DFT results

According to DFT (PBE), LaYAl2O6 (space group R32) (-2.4% [0001] uniaxial strain) has an E(ε) − E(0) of 6.774 meV/atom and a uniaxial stress (+ tensile, − compressive) of -8.353 GPa. According to PET-MAD-S 1.6+D3(BJ) (machine-learned potential), NaLiZrMoO6 (space group R3) has a minimum optical phonon frequency ω_min at the Γ point (imaginary modes negative) of 130.1 1/cm. According to r2SCAN meta-GGA, hexagonal NbB2 (+1.5% [1-100] uniaxial strain) has a density of states within about 0.2 eV of the Fermi energy of 0.322 states/eV per atom, a mean Fermi velocity ⟨vF⟩ of 8.477 10⁵ m/s, an E(ε) − E(0) of 3.518 meV/atom and a uniaxial stress (+ tensile, − compressive) of 7.684 GPa. According to PET-OMat-S (machine-learned potential), Na12Au2CuAgO8 (space group Amm2) (-3% (001) biaxial strain) has an atomic volume of 17.5 Å^3/atom. According to DFT (PBEsol), RuNiAl4 (space group R-3m) has a cell parameter a of 4.031 Å, a cell length c of 20.10 Å, a mass density of 4.716 g cm⁻³, a mean nearest-neighbour distance of 2.464 Å, a smallest first-neighbour distance of ruthenium of 2.493 Å and a longest Ru–X distance (X = first-shell neighbor) of 2.548 Å. According to DFT (PBEsol), Cu6TaNbTe8 (space group P-42m) (biaxially strained by +1.6% in the (110) plane, cell otherwise fixed) has a mean nearest-neighbour distance of 2.596 Å, a smallest first-neighbour distance of niobium of 2.641 Å and a longest Nb–X distance (X = first-shell neighbor) of 2.981 Å. According to DFT (PBE), NdPd2As2 (space group I4/mmm) has a magnetic moment per atom of 0.68 μB per atom. According to DFT (PBE), zincblende CdS (space group F-43m) (-0.75% [111] uniaxial strain) has a cell parameter a of 5.910 Å, a mass density of 4.649 g cm⁻³, a mean nearest-neighbour distance of 2.556 Å, a smallest first-neighbour distance of cadmium of 2.556 Å, a longest Cd–X distance (X = first-shell neighbor) of 2.560 Å and an avg. transverse strain εT of 0.221 %. Experimentally, unstrained CdS (cubic, F-43m) has a density of 4.82 g/cm³. Experimentally, unstrained CdS (zincblende, F-43m) has a = 5.833 Å. According to r²SCAN+D3(BJ), RuO4 (space group C2/c) has a cell parameter a of 9.143 Å, a cell parameter along the b axis of 4.307 Å, a cell length c of 8.271 Å, a mass density of 3.767 g cm⁻³ and a β (conventional cell) of 116.7 °. Experiment gives it a density of 3.29 g/cm³ (monoclinic, 298 K). At the rSCAN level, Sn2PbSi (space group R3m) (in the Sn2GeSi lattice) shows a calculated band gap of 0.00 eV. At the SevenNet-l3i5 (machine-learned potential) level, Ti2TaAg3 (space group P4/mmm) (remark: without LO-TO splitting) shows an ω_max(Γ) of 213 1/cm. According to DFT (PBE), NaI (space group Pm-3m) has an atomic volume of 33.6 Å^3/atom. In the lab, NaI (Fm-3m) shows a volume of 33.90 Å³/atom (diffraction).